SCAN+rVV10 gives Dy2CuAu (space group Fm-3m) a cell volume per atom of 21.3 Å³/atom. LDA gives AgNCO (space group Cmcm) (+2% biaxial strain in the (100) plane, other dimensions held) (remark: doubtful: it relaxed to a cell whose proportions differ from the given one's by over 8%) a wavenumber of the lowest-lying optical phonon at the Brillouin zone centre (negative if imaginary) of 14.62 1/cm. PBEsol+DMFT predicts that GeNi2Ru2Si3Sr2 (space group C2) has a calculated energy gap of 0.00 eV. r2SCAN predicts that ZnO (space group P3m1) (+2.4% biaxial strain in the (0001) plane, other dimensions held) (remark: without LO-TO splitting) has a highest-frequency Γ mode without LO–TO splitting of 529 1/cm. Experimentally, ZnO (P63mc) has a highest zone-centre phonon of 552 cm⁻¹ (the silent B1 mode, at 10 K, by inelastic neutron scattering, on a single crystal).